Simulation summary

ordered Ge0.4Si0.6O2 in No. 5 (+1% biaxial strain in the (001) plane, other dimensions held) was studied in PBEsol+D3, where its theoretical band-gap energy equals 4.4 eV. V5K2O10 in No. 1 was studied in PBE+U, where its largest local spin magnetic moment μ_spin equals 1.830 μ_B. Within PET-MAD-S 1.6 (machine-learned potential), ordered Ge0.5Si2.5N4 in No. 6 (-0.75% uniaxial strain along [001]) is found to have an E(ε) − E(0) of 0.535 meV/atom and an applied uniaxial stress (σ > 0 for tension) of -2.158 GPa. α-CsCl in Pm-3m (at 1.5 GPa) was studied in DFT (LDA) (remark: without LO-TO splitting), where its highest Γ-point phonon frequency equals 129 1/cm. Measurements on CsCl (Pm-3m) find a highest zone-centre phonon of 101 cm⁻¹ (film, far-infrared transmission). Within PBE+D3(BJ), ordered Zr0.5Ti0.5NI in No. 25 is found to have an enthalpy of formation of -1.5 eV/atom. ordered W0.25Mo0.75Se2 in No. 187 (+1% biaxial strain in the (0001) plane) was studied in GFN1-xTB (tight binding) (remark: doubtful: it relaxed to a cell whose proportions differ from the given one's by over 8%), where its theoretical direct gap E_g,dir equals 1.065 eV. Within DFT-PBEsol, ordered Hf0.5Zr0.5MoN2 in No. 187 (+2% biaxial strain in the (0001) plane) is found to have a theoretical band-gap energy of 0.0 eV. ordered Sn0.4Si0.6C in No. 156 was studied in LAK, where its harmonic average of the effective mass of holes over crystal directions equals 0.540 m_0.